Calculated properties

compound; space group; system; functional; remark; result; measured
OsSe2; Pnnm; -; PET-MAD-S 1.6 (machine-learned potential); -; "modulus of rigidity (Hill average) 106.4 GPa; VRH-averaged elastic modulus E 263.1 GPa"; -
ordered W0.5Mo0.5S2; P-6m2; -; rev-vdW-DF2; -; wavenumber of the lowest-lying optical phonon at the Brillouin zone centre (negative if imaginary) 28.87 cm⁻¹; -
WNb2CN2; I4mm; -; LDA (VWN); -; density of electronic states g(E) within roughly 0.2 eV on either side of the Fermi level 0.432 states/eV per atom; -
body-centered cubic Nb; -; -; PBE; -; mean atomic volume 18.0 Å^3/atom; volume 18.07 Å³/atom (diffraction)
TiGe; P6_3/mmc; P63/mmc before relaxation; r²SCAN; -; mean atomic volume 21.4 Å^3/atom; -
VGaSr2O6; Fm-3m; -; TPSS; -; conduction-band effective mass 1.59 m₀; -
ordered In0.75Ga0.25Se; P3m1; biaxially strained by -1% in the (0001) plane; PBE+D3(BJ); -; strain perpendicular to the (0001) plane 0.593 %; -
ordered Sc0.5Ga0.5N; P3m1; biaxially strained by +2% in the (11-20) plane; BLYP; -; "energy relative to the unstrained structure 8.036 meV atom⁻¹; average of the two in-plane principal stresses (tension taken as positive) 4.674 GPa"; -
EuO; Fm-3m; +1% uniaxial deformation along [111]; HSE06; -; largest single-site spin moment (m_max) 6.707 μB; unstrained EuO (rock salt, Fm-3m): ordered moment 6.9 μB (for Eu)
ReMoS4; -; sheet, on the lattice of ReMoSe4; PBEsol; -; "average distance from each atom to its closest neighbor 2.380 Å; geometric thickness (center to center of the outermost atoms) 3.110 Å; average distance from the S site to its 3 nearest neighbors 2.399 Å"; -
Al2CuO4; Fd-3m; -; LDA; -; magnetization M 0.14 μB per atom; -
TaBiN2Cl2; Cmmm; -; SevenNet-l3i5 (machine-learned potential); -; formation energy from the elements -0.54 eV per atom; -
AlGa4N2Sb3; R3m; -; PET-OMat-S (machine-learned potential); -; "elastic constant C11 51.04 GPa; elastic constant C12 51.61 GPa; elastic constant C13 37.90 GPa; elastic constant C33 122.4 GPa; elastic constant C44 22.53 GPa"; -
Nb2MnInO8; C2/c; -; PBE+U; -; mean atomic volume 12.0 Å^3/atom; -
Co6WTa; P4/mmm; -2.4% uniaxial deformation along [110]; EAM (force field); -; "energy relative to the unstrained structure 2.852 meV atom⁻¹; stress along the uniaxial loading direction (positive for tension) -3.492 GPa"; -
TaYO4; P-4m2; pressure: 2 GPa; r²SCAN; -; computed minimum vertical band gap 3.288 eV; TaYO4 (C2/c) at ambient pressure: optical gap 5.0 eV (single crystal, absorption edge from Tauc plots of polarized transmittance)
hcp La; P6_3/mmc; biaxially strained by +1.6% in the (0001) plane; PBEsol; -; mean atomic volume 35.5 Å^3/atom; unstrained La (Fm-3m): volume 37.03 Å³/atom (diffraction)
HfTaTi2O8; Pmmm; -; PET-OMat-S (machine-learned potential); -; wavenumber of the lowest-lying optical phonon at the Brillouin zone centre (negative if imaginary) -194.1 cm⁻¹; -
1T-TaSe2; P-3m1; +1% biaxial strain in the (0001) plane; PBEsol; -; "density of electronic states g(E) within roughly 0.2 eV on either side of the Fermi level 0.533 states/eV per atom; average Fermi velocity 5.124 10⁵ m/s"; -
Te; C2/m; -; PBE+D3(BJ); -; mean atomic volume 31.1 Å^3/atom; Te (P3121): volume 34.00 Å³/atom (diffraction)
LiAu; P6_3/mmc; -; PBEsol; doubtful; mean atomic volume 18.0 Å^3/atom; -
SnO; -; 2D slab, in-plane εxx = εyy = +2.4%; rSCAN; -; computed minimum vertical band gap 3.262 eV; -
CdSn5O6; P4mm; -; r2SCAN+D3(BJ); -; density of electronic states g(E) within roughly 0.4 eV on either side of the Fermi level 0.145 states/eV per atom; -
4H-SiC; -; biaxially strained by -1.5% in the (0001) plane; PBE; -; strain perpendicular to the (0001) plane 0.294 %; -
GaInAsBi; P3m1; biaxially strained by +1% in the (11-20) plane; LDA; -; mean atomic volume 29.2 Å^3/atom; -
MnCoPtNi; Pmmm; -; PBEsol; -; "average Fermi velocity 2.567 10⁵ m/s; largest single-site spin moment (m_max) 2.834 μB"; -
Dion–Jacobson layered perovskite Nb2LaCsO7; -; +1.5% uniaxial deformation along [001]; PBEsol; -; mean atomic volume 15.5 Å^3/atom; unstrained Nb2LaCsO7 (P4/mmm): volume 15.49 Å³/atom (296 K, diffraction)
VSi5C6; P-4m2; +0.75% uniaxial deformation along [001]; AM05; -; computed energy band gap 0.00 eV; -
CdZn3S3Se; Amm2; -; PBE; -; "modulus of rigidity (Hill average) 25.82 GPa; VRH-averaged elastic modulus E 67.77 GPa; Voigt-Reuss-Hill Poisson ratio ν_VRH 0.313; vL (polycrystal) 4.596 km s⁻¹; transverse elastic wave velocity in the polycrystal 2.400 km s⁻¹"; -
TiHfLaNaO6; F-43m; -; PBEsol; doubtful; conduction-band effective mass 0.60 m₀; -
TaFeCa2O6; P4/mmm; -; PBEsol; -; "volumetric mass density 5.836 g/cm3; average distance from each atom to its closest neighbor 2.054 Å; unit cell dimension a 3.889 Å; unit-cell parameter c 7.768 Å; average distance from the Ca site to its 12 nearest neighbors 2.763 Å"; -
ordered Cd0.25Zn0.75O; P1; ordering with P1 symmetry, 42% of pairs unlike; SevenNet-0+D3(BJ) (machine-learned potential); -; formation energy from the elements -1.34 eV per atom; -